formula; symmetry; case; functional; remark; result; measured
In2Al2SbAs3; P-4m2; +1.5% uniaxial strain along [001]; r²SCAN; without LO-TO splitting; highest phonon wavenumber at q = 0 (without LO–TO splitting) 356 1/cm; -
Cs2Pt; Fm-3m; -; r²SCAN; -; "lowest zone-center optical phonon frequency (negative if imaginary) 54.48 1/cm; lattice thermal conductivity at 300 K, averaged over x, y and z 0.879 W/(m K); average κL at 300 K (isotopically pure) 0.879 W/(m K)"; -
Hf3ZrO; Pm-3m; -; r²SCAN; -; theoretical E_gap 0.00 eV; -
Ta3Mo3Ge2Si; P-62m; -; HSE; -; theoretical E_gap 0.00 eV; -
Ti2SSe2Te; P3m1; -; r²SCAN+rVV10; -; "density 4.975 g cm⁻³; mean nearest-neighbour distance 2.540 Å; a-axis length 3.563 Å; cell length c 12.55 Å; mean first-shell distance at the Ti site 2.501 Å"; -
ZrO2; P42/nmc; -; r²SCAN; without LO-TO splitting; highest phonon wavenumber at q = 0 (without LO–TO splitting) 647 1/cm; highest zone-centre phonon = 648 cm⁻¹ (tetragonal, powder, Raman spectroscopy)
CoNiGa2; P4/mmm; -; GGA-PBEsol; -; atomic volume 11.7 A^3/atom; -
Sr4Mg4SiGe3; Pm; -; mBJ; doubtful: the run may have ended in a false, metastable or unconverged electronic or spin state; theoretical E_gap 0.30 eV; -
2H-ScCuO2; -; -; r²SCAN; -; "lattice thermal conductivity at 300 K, averaged over x, y and z 24.60 W/(m K); κph(300 K) perpendicular to the c axis 20.95 W/(m K); κL along the c axis at 300 K 31.91 W/(m K); average κL at 300 K (isotopically pure) 25.25 W/(m K)"; -
Ir2NiAu2; R-3m; on the lattice of Ir2Cu2Ni; optPBE-vdW; -; theoretical E_gap 0.00 eV; -
RhCu4; I4/m; -; GGA-PBEsol; -; bulk elastic modulus 189 GPa; -
Y6Al2CrN3; C2/m; -; HSEsol; not the ground state; "density of states N(E) averaged over approximately EF ± 0.4 eV 0.432 states/eV per atom; spin polarization around the Fermi energy 5.06 %; maximum spin magnetic moment on a single atom 4.550 μ_B"; -